First-principles data

compound; symmetry; measured; method; remark; ΔH_f [eV atom⁻¹]
K2Na2HgAs2; R-3m; -; PBEsol+SOC; -; -0.39
Rh4SiP; R-3m; -; r²SCAN+SOC; -; -0.80
GaTi2; Immm; GaTi2 (P63/mmc): formation enthalpy = -0.4042 eV/atom (powder, 298 K, direct synthesis calorimetry); DFT-HSE06; doubtful: it includes the strain energy of another functional's geometry; -0.40
AuPdZr4; I422; -; RPA@r²SCAN; -; -0.42
Pb2Sb2O4BrCl; Amm2; -; BEEF-vdW; -; -1.38
Si2GeO6; Cc; -; MACE-MPA-0 (machine-learned potential); -; -2.57
Al2AgS3I; Cm; -; DFT-r2SCAN; -; -1.00
LaCsS2O8; P-3m1; -; DFT-r2SCAN; -; -2.25
Hf2CsN3; P-3m1; -; vdW-DF-cx; -; -1.50
PbGa2BaO6; R-3; -; DFT-r2SCAN; -; -1.95
GaNiAs; F-43m; -; DFT-PBEsol; -; -0.31
InCu2BTeSe3; P1; -; DFT-HSE06; -; -0.32
Hg3Zn2S5; Imm2; -; DFT-r2SCAN; -; -0.52
Hf2Ti3MoN6; P-3m1; -; DFT-HSE06; doubtful: it includes the strain energy of another functional's geometry; -1.48
In2Ga2NP2As; Pmm2; -; DFT-HSE06; -; -0.20
Cu2PbSrSb2; P-3m1; -; DFT (LDA); doubtful: it includes the strain energy of another functional's geometry; -0.30
L12 TiNi3; Pm-3m; TiNi3 (hexagonal, P63/mmc): formation enthalpy = -33.5 kcal/mol (298 K); DFT-r2SCAN; -; -0.45
WC-type vanadium nitride; -; VN (B1, Fm-3m): formation enthalpy = -217.3 kJ/mol; DFT-PBEsol; -; -1.38
SnV6Ge; Pm-3; -; TM; -; -0.29
NiRuBaGe2; I-4m2; -; DFT (LDA); -; -0.50
Zn2PtRhTi2; P-6m2; -; DFT-PBEsol; -; -0.60
AlAuSSe; I2_12_12_1; -; DFT-PBEsol; -; -0.52
LiCaTeI; R3m; -; DFT-r2SCAN; -; -1.53
AuCs4Br3; Cmmm; -; DFT-r2SCAN; -; -1.66
Na2MgCl4; Cmmm; -; DFT-r2SCAN; -; -2.13
PdTiSi; F-43m; -; RPA@r²SCAN; -; -0.64
TaNi6Si4; P-6m2; -; PET-OMat-S (machine-learned potential); -; -0.52
CrAu5; Pmmm; -; DFT-PBEsol; doubtful: it relaxed to a cell whose proportions differ from the given one's by over 8%; 0.05
Co2ZrSb2; I4/mmm; -; BLYP; -; 0.04
Ir2MoSi2; P-3m1; -; DFT-HSE06; -; -0.41
P3S3O2; I4/mmm; -; HSE06+D3(BJ); -; -0.14
Ti2NbSn; Cmcm; -; PET-OMat-S (machine-learned potential); -; -0.34